Crystal & Space group & Case & Functional & Result & experiment \\
\hline
Na2S & P-62m & compare: structure & GGA-PBE & equilibrium volume V$_0$ (GGA-PBE) 21.54 Å³ per atom; ΔE$_f$ (PBE) -1.038 eV/atom & Na2S (Fm-3m): volume 23.39 Å³/atom (diffraction), formation enthalpy -365 kJ/mol, or -1.26 eV/atom (298 K, thermochemical tables) \\
Mn$_4$RbAsSe$_3$ & Amm2 & - & HSE & calculated band gap 2.31 eV & - \\
MoCr$_3$Mg$_2$O$_8$ & R-3m & - & r²SCAN & volume 10.7 Å³ per atom & - \\
NiBi2 & P21/m & - & r²SCAN+rVV10 & formation energy from the elements 0.04 eV/atom & - \\
AlLuCl$_6$ & C2/c & - & HSE & calculated E$_g$^dir 5.77 eV & - \\
MgCs$_2$I$_4$ & Fd-3m & - & r²SCAN & formation energy from the elements -1.50 eV/atom & - \\
GeS$_2$ (germanium disulfide) & I-42d & - & GGA-PBE & D$_{calc}$ 2.96 g/cm³; formation energy with respect to competing phases 23 meV/atom; cohesive energy E$_c$ 3.60 eV/atom & GeS2 (orthorhombic, Fdd2): density 2.94 g/cm³ (287 K); GeS2 (phase not stated): cohesive energy 3.63 eV per atom (heats of formation) \\
BaI$_2$O$_6$ & C2/c & - & GGA-PBE & calculated E$_g$^dir 3.84 eV & - \\
NiFeAs & P4/nmm & - & GGA-PBE & maximum on-site magnetic moment 2.20 Bohr magnetons; saturation magnetic polarisation J$_s$ 0.00 T; Fermi-level spin polarization magnitude 0.0 %; FM stabilisation energy against the most favourable competing order -108.4 meV per magnetic atom & - \\
PbTiZr$_2$ & Fm-3m & - & GGA-PBE & volume 21.9 Å³ per atom & - \\
SnNiSc & Pnma & - & r²SCAN & shear modulus 43 GPa; Young's modulus 115 GPa & - \\
ScPbO$_2$F & Cmcm & - & HSE & calculated E$_g$^dir 3.88 eV & - \\
SnRhTh & F-43m & - & r²SCAN & volume 25.2 Å³ per atom & - \\
RaRb$_4$As$_2$ & I2$_1$2$_1$2$_1$ & - & r²SCAN+rVV10 & D$_{calc}$ 4.26 g/cm³; formation energy with respect to competing phases 42 meV/atom; cohesive energy E$_c$ 2.18 eV/atom & - \\
CuS2 & Pa-3 & ion: Cu, by: vacancy, directions: 1 & a learned potential (on structures that it relaxed and DFT didn't) & Cu vacancy migration barrier along the lowest-energy path (machine-learning potential) 1.46 eV & - \\
alpha-potassium carbonate & - & - & r²SCAN & D$_{calc}$ 2.35 g/cm³; formation energy with respect to competing phases 15 meV/atom; cohesive energy E$_c$ 4.87 eV/atom & K2CO3 (P21/c): density 2428 kg/m³ (293 K) \\
monoclinic TmO$_2$H & - & - & optB86b-vdW & D$_{calc}$ 8.03 g/cm³; formation energy with respect to competing phases -28 meV/atom & - \\
CsS$_3$ & P-1 & - & GGA-PBE & volume 34.5 Å³ per atom & volume 30.64 Å³/atom (diffraction) \\
PbSnB$_2$O$_6$ & R-3 & - & r²SCAN+U & net spin moment 0.00 Bohr magnetons per atom & - \\
Fe$_2$GeO$_5$ & I4$_1$/amd & - & a learned potential, which relaxed it where DFT didn't & MLIP-optimized volume 11.80 Å³ per atom; formation energy E$_f$ from a purely MLIP-based relaxation -1.770 eV/atom; E$_{hull}$ (ML potential only, no DFT relaxation) 78 meV/atom & - \\
YLi$_2$RbF$_6$ & Pmma & - & r²SCAN & bulk modulus K 44 GPa & - \\
ordered Mg$_{0.25}$Zn$_{0.75}$Te & P-43m & - & r²SCAN & D$_{calc}$ 5.08 g/cm³; formation energy with respect to competing phases 15 meV/atom & - \\
L12 Co$_3$Ta & - & treated as non-magnetic & r²SCAN & shear modulus 156 GPa; Young's modulus 392 GPa & - \\
Rb4TeBr2 & I4/mmm & - & r²SCAN & D$_{calc}$ 3.48 g/cm³; formation energy with respect to competing phases 31 meV/atom; cohesive energy E$_c$ 2.75 eV/atom & - \\
Sr2MgO2Cl2 & P21/m & - & HSE & calculated band gap 5.09 eV & - \\
AgAsF6 & R-3m & - & r²SCAN & net spin moment 0.00 Bohr magnetons per atom & - \\
Pt$_4$NaB$_4$ & I4/m & - & GGA-PBE & formation energy from the elements -0.20 eV/atom & - \\
Heusler AlTaRu$_2$ & Fm-3m & - & HSE & calculated band gap 0.44 eV & - \\
MnGeTe$_2$ & P4/nmm & - & r²SCAN+rVV10 & D$_{calc}$ 5.61 g/cm³; formation energy with respect to competing phases 35 meV/atom; cohesive energy E$_c$ 3.41 eV/atom & - \\
PtPbS$_3$ & Pnma & - & r²SCAN+rVV10 & D$_{calc}$ 8.00 g/cm³; formation energy with respect to competing phases 28 meV/atom; cohesive energy E$_c$ 4.20 eV/atom & - \\
Zn$_2$Ni$_7$Te & P4/nmm & - & GGA-PBE & net spin moment 0.16 Bohr magnetons per atom & - \\
ScLuN$_2$ & R-3m & - & HSE & calculated band gap 0.83 eV & - \\